| Compound | Space group | Case | Method | Remark | Atomic volume [A^3/atom] | lab value |
|---|---|---|---|---|---|---|
| tantalum trialuminide (TaAl3) | P4/mmm, no. 123 | - | DFT-PBE | - | 16.8 | TaAl3 (I4/mmm): volume 15.75 Å³/atom (293 K, diffraction) |
| rhombohedral potassium metaniobate | R3m, no. 160 | (0001) plane strained biaxially by -0.75% | DFT-PBEsol | - | 12.7 | unstrained KNbO3 (P4mm): volume 12.98 Å³/atom (diffraction) |
| normal spinel magnesium aluminium oxide | - | (001) plane strained biaxially by -1.5% | PET-OMAD-S+D3(BJ) (machine-learned potential) | - | 9.2 | unstrained MgAl2O4 (Fd-3m): volume 9.45 Å³/atom (diffraction) |
| antifluorite diberyllium carbide | - | - | PET-MAD-S 1.6 (machine-learned potential) | - | 6.7 | volume 6.77 Å³/atom (diffraction) |
| lime (calcia) | - | - | PET-OMAD-S (machine-learned potential) | - | 13.5 | volume 13.94 Å³/atom (298 K, diffraction) |
| Li | Fm-3m | - | PW91 | - | 20.3 | volume 21.35 Å³/atom (diffraction) |
| hexagonal PtSn | - | (0001) plane strained biaxially by -2.4% | CHGNet 0.3.0 (machine-learned potential) | doubtful: it relaxed to a cell whose proportions differ from the given one's by over 8% | 20.4 | unstrained PtSn (P63/mmc): volume 19.78 Å³/atom (diffraction) |
| wurtzite boron monophosphide | - | P = 6 GPa | vdW-DF-cx | - | 11.5 | BP (F-43m) at ambient pressure: volume 11.77 Å³/atom (diffraction) |
| YCd | Pm-3m | - | r2SCAN+rVV10 | - | 25.7 | volume 25.72 Å³/atom (diffraction) |
| C3NZr4 | Pm-3m, no. 221 | - | DFT-PBEsol | - | 12.5 | - |
| TaNbGe2 | P-6m2 | - | DFT-PBEsol | - | 21.5 | - |
| rhombohedral Al4C3 | R-3m | at 20 GPa | DFT-PBEsol | - | 10.4 | Al4C3 (R-3m) at ambient pressure: volume 11.42 Å³/atom (diffraction) |